Computed values

Q: What does HSE give for cubic sodium sulfide?
A: The unit-cell parameter a is 6.520 Å.
In experiments on it, a = 6.53 Å (fluorite, X-ray diffraction).

Q: What does vdW-DF2 give for melilite-type Sr₂CdGe₂OS₆?
A: The unit-cell parameter a is 9.908 Å and the c-axis length is 6.391 Å.
When it is measured, a = 9.608 Å (single crystal, 296 K, single-crystal X-ray diffraction).

Q: What does r²SCAN+D3 give for B2 LuIr?
A: The unit-cell parameter a is 3.319 Å.
In the lab, LuIr (Pm-3m) shows a = 3.33 Å (CsCl type).

Q: What does PBE+D3 give for cubic rubidium hexabromostannate?
A: The unit-cell parameter a is 10.684 Å.
In the lab, it shows a = 10.6 Å (J1_1 (K2PtCl6 type), diffraction).

Task: estimate the HSE result for Ag2Mo2O7 (space group P-1) (remark: it relaxed far from the starting structure).
Answer: unit-cell parameter a 6.036 Å, lattice constant b 7.702 Å, c-axis length 7.700 Å, α 117.19 degrees, crystallographic angle β 91.74 degrees and unit cell angle ∠(a, b) 95.65 degrees
Experimentally, it has a = 6.091, b = 7.459, c = 7.667 Å (single crystal, 150 K, single-crystal XRD, on the paper's own axes).

Q: What does HSEsol give for IrSe2 (space group Pnma)?
A: The unit-cell parameter a is 20.763 Å, the lattice constant b is 3.728 Å and the c-axis length is 5.896 Å.
Experiment gives it a = 20.94, b = 3.74, c = 5.93 Å (diffraction, on the paper's own axes).

Q: What does r²SCAN+D4 give for 6H-Ba₃ZnSb₂O₉?
A: The unit-cell parameter a is 5.848 Å and the c-axis length is 14.456 Å.
When Ba3ZnSb2O9 (P63/mmc) is measured, a = 5.854, c = 14.45 Å (diffraction).

Task: estimate the rVV10 result for iron orthotitanate (space group Imma).
Answer: unit-cell parameter a 5.887 Å, lattice constant b 6.044 Å and c-axis length 8.604 Å

Q: What does HSE06+D3 give for Fe2MnSi (space group Fm-3m)?
A: The unit-cell parameter a is 5.806 Å.
In experiments on it, a = 5.67 Å (polycrystal, 295 K, X-ray diffraction).

Q: What does AM05 give for CaZn2P2 (space group P-3m1)?
A: The unit-cell parameter a is 3.986 Å and the c-axis length is 6.723 Å.
When it is measured, a = 4.038, c = 6.836 Å (trigonal P-3m1 Zintl phase, powder X-ray diffraction refinement).

Q: What does revPBE+D3 give for CsYTe3O8 (space group R-3)?
A: The unit-cell parameter a is 7.360 Å and the c-axis length is 28.986 Å.
In the lab, it shows a = 7.377, c = 28.933 Å (298 K, diffraction).

Task: estimate the PBE+D3 result for GdScO3 (space group Pnma).
Answer: unit-cell parameter a 5.744 Å, lattice constant b 7.938 Å and c-axis length 5.473 Å
Experimentally, it has a = 5.745, b = 7.931, c = 5.481 Å (orthorhombic perovskite, Pnma setting, powder X-ray diffraction, on the paper's own axes).

Task: estimate the revTPSS result for magnesium ferrite (space group Imma).
Answer: unit-cell parameter a 5.915 Å, lattice constant b 5.941 Å and c-axis length 8.374 Å

Task: estimate the revPBE result for beta-ruthenium tetraphosphide (space group P1̄).
Answer: unit-cell parameter a 4.763 Å, lattice constant b 7.229 Å, c-axis length 7.607 Å, α 111.19 degrees, crystallographic angle β 90.37 degrees and unit cell angle ∠(a, b) 100.43 degrees
Measurements on it find a = 4.713 Å (diffraction, on the paper's own axes).

Task: estimate the AM05 result for zircon-type lutetium phosphate (space group I4₁/amd).
Answer: unit-cell parameter a 6.828 Å and c-axis length 5.946 Å
Experimentally, it has a = 6.798, c = 5.961 Å (zircon).

Task: estimate the r²SCAN result for NaNO2 (space group Imm2).
Answer: unit-cell parameter a 3.488 Å, lattice constant b 5.389 Å and c-axis length 5.514 Å
Experiment gives it a = 3.665, b = 5.358, c = 5.67 Å (diffraction, on the paper's own axes).

Task: estimate the vdW-DF2 result for CsGeB₃O₇ (space group Pna2₁).
Answer: unit-cell parameter a 9.751 Å, lattice constant b 10.011 Å and c-axis length 7.144 Å
Experimentally, it has a = 9.542, b = 9.823, c = 7.009 Å (293 K, diffraction, on the paper's own axes).

Q: What does revTPSS give for Heusler Pd₂ZrAl?
A: The unit-cell parameter a is 6.396 Å.
In the lab, it shows a = 6.394 Å (polycrystal, powder X-ray diffraction).

Q: What does OFR2 give for fluorite cadmium fluoride (space group Fm3̄m)?
A: The unit-cell parameter a is 5.368 Å.
When it is measured, a = 5.411 Å (fluorite).

Q: What does r²SCAN give for zinc silicate (space group R3̄)?
A: The unit-cell parameter a is 13.959 Å and the c-axis length is 9.297 Å.
In experiments on it, a = 13.96, c = 9.34 Å (willemite).

Q: What does revPBE+D3 give for NbMn2 (space group P63/mmc)?
A: The unit-cell parameter a is 4.755 Å and the c-axis length is 7.814 Å.
Measurements on it find a = 4.87, c = 7.96 Å (MgZn2 type (C14)).

Task: estimate the optB88-vdW result for corundum (alumina).
Answer: unit-cell parameter a 4.797 Å and c-axis length 13.077 Å
In the lab, it shows a = 4.76, c = 12.991 Å (hexagonal, single crystal).

Q: What does rVV10 give for orthorhombic neodymium orthoferrite?
A: The unit-cell parameter a is 5.716 Å, the lattice constant b is 7.821 Å and the c-axis length is 5.486 Å.
In the lab, it shows a = 5.578, b = 7.764, c = 5.455 Å (295 K, powder XRD, on the paper's own axes).

Q: What does MS2 give for B2 zirconium cobalt (space group Pm3̄m)?
A: The unit-cell parameter a is 3.197 Å.
Experimentally, it has a = 3.197 Å (B2).

Q: What does BEEF-vdW give for spinel ZnGa2O4 (space group Fd-3m)?
A: The unit-cell parameter a is 8.485 Å.
When it is measured, a = 8.34 Å (H1_1 (spinel type), diffraction).

Q: What does r²SCAN give for alpha-BaZn₂As₂?
A: The unit-cell parameter a is 10.026 Å, the lattice constant b is 4.254 Å and the c-axis length is 10.865 Å.
When it is measured, a = 10.01, b = 4.246, c = 10.91 Å (diffraction, on the paper's own axes).

Task: estimate the PBE+D3 result for the Pd-Ti-In compound Pd₂TiIn (space group Fm3̄m).
Answer: unit-cell parameter a 6.370 Å
As measured, it has a = 6.365 Å.

Task: estimate the MS2 result for YCd₄O(BO₃)₃ (space group Cm).
Answer: unit-cell parameter a 7.908 Å, lattice constant b 15.680 Å, c-axis length 3.493 Å and crystallographic angle β 100.01 degrees

Q: What does revPBE give for Na₂Ga₂GeS₆ (space group Fdd2)?
A: The unit-cell parameter a is 12.720 Å, the lattice constant b is 23.350 Å and the c-axis length is 7.661 Å.
As measured, it has a = 12.405, b = 22.73, c = 7.274 Å (293 K, diffraction, on the paper's own axes).

Task: estimate the GGA-PBEsol result for Ru₂VGe (ruthenium vanadium germanide) (space group Fm3̄m).
Answer: unit-cell parameter a 5.953 Å

Q: What does r²SCAN+rVV10 give for D03 Fe₃Ga (space group Fm3̄m)?
A: The unit-cell parameter a is 5.772 Å.
In the lab, Fe3Ga (Fm-3m) shows a = 5.812 Å.

Q: What does r²SCAN+D4 give for zinc selenite (space group Pbca)?
A: The unit-cell parameter a is 6.187 Å, the lattice constant b is 11.987 Å and the c-axis length is 7.135 Å.
As measured, it has a = 6.225, b = 11.976, c = 7.188 Å (diffraction, on the paper's own axes).